DFT results

Compound	Space group	System	Theory	Remark	Result	lab value
CaCu5-type LaNi5	P6/mmm	-	vdW-DF-C09	doubtful: the smearing may have much effect on the result	net magnetic moment 0.12 μB per atom	-
hexagonal Li-Rh compound LiRh	P-6m2	-3% equibiaxial strain in (0001), other strain components zero	DFT-PBEsol	-	mean distance to the nearest neighbour 2.557 Å; shortest distance from Rh to its first shell of neighbours 2.557 Å; longest distance from Rh to its first shell of neighbours 2.631 Å	-
zincblende AlP	-	-	GLLB-SC	-	mean electron effective mass 0.33 electron masses	-
orthorhombic TaNb3C4 (tantalum niobium carbide)	Pmm2	-	MACE-MPA-0 (machine-learned potential)	-	bulk modulus 300 GPa	-
tetragonal YGaN2 (yttrium gallium nitride)	I41/amd	-	MS2	doubtful	hole mass (harmonic mean over directions) 0.559 m_e	-
WMo3S8	Pmm2	+1% biaxial strain in the (010) plane	rev-vdW-DF2	-	computed smallest direct gap 1.410 eV	-
tetragonal Hg2SSe	P-4m2	uniaxial [001] strain of +1%	DFT-r2SCAN	-	energy relative to the unstrained cell 0.182 meV/atom; uniaxial stress, positive in tension 0.220 GPa	-
tetragonal NaCuSe (sodium copper selenide)	P4/nmm	-	DFT-r2SCAN	-	elastic constant C33 72.94 GPa; elastic constant C44 22.94 GPa; Poisson's ratio (Hill average) 0.286; longitudinal speed of sound in a polycrystal 3.993 km/s; transverse speed of sound in a polycrystal 2.188 km/s; elastic Debye temperature 273.2 K	-
Ge2SbInSe5	P3m1	-	DFT-PBE	-	hole mass (harmonic mean over directions) 0.438 m_e	-
monoclinic Ge2In2O7	-	at 10 GPa	HSE06@PBE	-	computed smallest direct gap 4.249 eV	Ge2In2O7 (C2/m) at ambient pressure: band gap 4.43 eV
hexagonal AlN (aluminum nitride)	P-6m2	-	DFT-r2SCAN	-	computed smallest direct gap 2.326 eV	AlN (F-43m): smallest direct gap 5.93 eV (film, spectroscopic ellipsometry)
Pb2ZrTiO6	R3m	-	PBE+U	doubtful: it includes the strain energy of another functional's geometry	energy relative to the Amm2 structure 0.96 meV/atom	-
Li2PbTa2O7	I4/mmm	-	DFT-PBE	-	hole mass (harmonic mean over directions) 0.990 m_e	-
monoclinic Hf2O8SiZr	P2	-	MS2	-	formation energy -3.38 eV per atom	-
cubic ZnTe (zinc telluride)	F-43m	(001) biaxial strain, ε = +1.5%	GW (G0W0 from PBE)	-	computed band gap 2.11 eV	unstrained ZnTe (sphalerite, F-43m): band gap 2.25 eV (at Γ)
NaO4I	I41/a	-1.2% uniaxial strain along [110]	DFT (LDA)	-	lowest optical phonon at the zone centre (negative if imaginary) 91.19 cm⁻¹	-